GGA-PBEsol gives Mg5Zr4 (I4/mmm) a ΔHf of 0.01 eV/atom.
HSE06 gives rhombohedral Hg3Be4S6Se (R3m) a calculated smallest direct gap of 1.260 eV.
MACE-MPA-0 (machine-learned potential) gives cubic MgNi7 (Fm-3m) a GH of 71.80 GPa, a Young's modulus E in the Hill approximation of 187.5 GPa, a C11 of 210.3 GPa, a C12 of 136.2 GPa, a C44 of 111.6 GPa and a ν_VRH of 0.306.
r2SCAN+D3(BJ) gives Hf4ZrTiS2Se10 (P1) (+2% biaxial strain in the (001) plane) a calculated bandgap of 0.57 eV.
r²SCAN predicts that tetragonal Al3GaPd4La2 (P-4m2) (-2.4% uniaxial strain along [001]) has a DOS within ~0.2 eV of EF of 0.573 states/eV per atom and a uniaxial stress (tension positive) of -1.333 GPa.
HSE06 predicts that hexagonal ZnDySi (P-6m2) has a total magnetic moment per atom of 1.73 μ_B/atom.
GGA-PBEsol gives cubic AuRh2Ge (Fm-3m) (on the lattice of Rh2CuGe) a bulk modulus B of 394 GPa.
LDA predicts that Nb5MoCo4 (P4/mmm) (-1.5% biaxial strain in the (001) plane, other dimensions held) has a DOS within ~0.2 eV of EF of 1.128 states/eV per atom.
HSE06 gives hexagonal BiInPdNi3 (P-6m2) a cell volume per atom of 15.4 Å3/atom.
MACE-MPA-0 (machine-learned potential) gives tetragonal Al4Cu3Ru (P4/mmm) a bulk modulus B of 148 GPa.
When CO (P213) is measured, the refractive index is 1.3 (film, at 632.8 nm, 20 K, laser interferometry). HSE06+D3 predicts that alpha-CO (-1.2% uniaxial strain along [001]) has a strong-absorption onset (α = 10 μm⁻¹) of 8.051 eV, a reflectance at 589 nm of 2.059 %, a 589 nm refractive index of 1.335, an imaginary part of the refractive index at 589 nm of 0.000, a 193 nm refractive index of 1.449 and an imaginary part of the refractive index at 193 nm of 0.000.
LDA predicts that In3AlSb4 (P4/mmm) (remark: doubtful) has a DOS within ~0.2 eV of EF of 0.548 states/eV per atom.